Calculations on Ti incorporated on the Ga sublattice (site 3 of 3) in Al<sub>3</sub>As<sub>4</sub>Ga<sub>3</sub>P<sub>2</sub> [P3m1] (1/9 substitution) with DFT-PBEsol yield a lattice parameter a of 3.970 Å, a c-axis length of 19.39 Å, a mean distance between the dopant and its 4 nearest neighbours of 2.440 Å and an atomic volume change ΔΩ/Ω<sub>0</sub> of 0.544 %. With DFT-PBEsol, we obtain for Co<sub>5</sub>Fe<sub>8</sub>Ni<sub>3</sub> [P2/m] a lattice parameter a of 5.294 Å, a unit cell dimension b of 3.137 Å and a c-axis length of 10.86 Å. With DFT-PBE, we obtain for ordered AlAs<sub>0.5</sub>P<sub>0.5</sub> [P-4m2] a lattice parameter a of 3.976 Å and a c-axis length of 5.621 Å. Calculations on Hf incorporated on the Zr sublattice in Si<sub>2</sub>Zr [C2/c] (1/10 substitution) with DFT-PBE yield a lattice parameter a of 3.702 Å, a unit cell dimension b of 14.77 Å, a c-axis length of 3.677 Å, a mean distance between the dopant and its 10 nearest neighbours of 2.807 Å and an atomic volume change ΔΩ/Ω<sub>0</sub> of -0.243 %. With DFT-PBE, we obtain for Sb incorporated on the Si sublattice in CSi [I-4m2] (biaxial ε<sub>∥</sub> = +0.5% on (001), doping level 1/16) a lattice parameter a of 3.112 Å, a c-axis length of 4.454 Å, a mean distance between the dopant and its 4 nearest neighbours of 2.084 Å and an atomic volume change ΔΩ/Ω<sub>0</sub> of 1.673 %. With DFT-PBE, we obtain for AsLi<sub>3</sub> [Fm-3m] a lattice parameter a of 6.154 Å. As measured, it has a = 6.214 Å (powder X-ray diffraction). With DFT-r2SCAN, we obtain for AuCuNi<sub>4</sub>Sn<sub>2</sub> [R-3m] a lattice parameter a of 4.250 Å and a c-axis length of 21.03 Å. Calculations on Ga<sub>2</sub>InP<sub>3</sub> [I-4m2] with DFT-PBEsol yield a lattice parameter a of 3.941 Å and a c-axis length of 16.82 Å. Calculations on P incorporated on the Si sublattice (9-fold site) in Os<sub>2</sub>Si<sub>3</sub> [Pbcn] (1/24 substitution) with DFT-PBEsol yield a lattice parameter a of 11.10 Å, a unit cell dimension b of 8.939 Å, a c-axis length of 5.624 Å, a mean distance between the dopant and its 9 nearest neighbours of 2.635 Å and an atomic volume change ΔΩ/Ω<sub>0</sub> of -0.041 %. Calculations on Nb incorporated on the Ti sublattice in O<sub>4</sub>SiTi [Cmmm] (1/4 substitution) with DFT (LDA) yield a lattice parameter a of 6.263 Å, a unit cell dimension b of 6.277 Å, a c-axis length of 2.771 Å, a mean distance between the dopant and its 6 nearest neighbours of 1.965 Å and an atomic volume change ΔΩ/Ω<sub>0</sub> of 1.736 %. Calculations on alpha-ThSi2-type LaSi<sub>2</sub> with DFT-r2SCAN yield a lattice parameter a of 4.374 Å and a c-axis length of 13.70 Å. Experiment gives it a = 4.281, c = 13.75 Å (α-ThSi2 type). With r²SCAN+D3(BJ), we obtain for Ga incorporated on the Sn sublattice in S<sub>4</sub>SnZr [P3m1] (1/4 substitution) a lattice parameter a of 3.646 Å, a c-axis length of 11.59 Å, a mean distance between the dopant and its 6 nearest neighbours of 2.494 Å and an atomic volume change ΔΩ/Ω<sub>0</sub> of -3.160 %. Calculations on ClHf<sub>8</sub>S<sub>11</sub>Se<sub>4</sub> [P3m1] with r²SCAN+D3(BJ) yield a lattice parameter a of 7.297 Å and a c-axis length of 11.97 Å. Calculations on Sb incorporated on the Ge sublattice in ordered Ge<sub>0.5</sub>Si<sub>0.5</sub>C [P-4m2] (1/8 substitution) with DFT-r2SCAN yield a lattice parameter a of 3.168 Å, a c-axis length of 4.507 Å, a mean distance between the dopant and its 4 nearest neighbours of 2.091 Å and an atomic volume change ΔΩ/Ω<sub>0</sub> of 1.872 %. With DFT-PBEsol, we obtain for MgO<sub>6</sub>V<sub>2</sub> [Amm2] a lattice parameter a of 5.130 Å, a unit cell dimension b of 5.423 Å, a c-axis length of 9.623 Å, a D<sub>calc</sub> of 2.757 g cm⁻³, a ⟨d<sub>NN</sub>⟩ of 1.755 Å and an average nearest-neighbor distance for vanadium atoms of 1.614 Å. Calculations on Al incorporated on the Ge sublattice (site 1 of 3) in ordered Ge<sub>0.3</sub>Si<sub>0.7</sub> [Cm] (1/9 substitution) with DFT-PBE yield a lattice parameter a of 13.07 Å, a unit cell dimension b of 3.918 Å, a c-axis length of 9.633 Å, a mean distance between the dopant and its 4 nearest neighbours of 2.451 Å and an atomic volume change ΔΩ/Ω<sub>0</sub> of 0.418 %.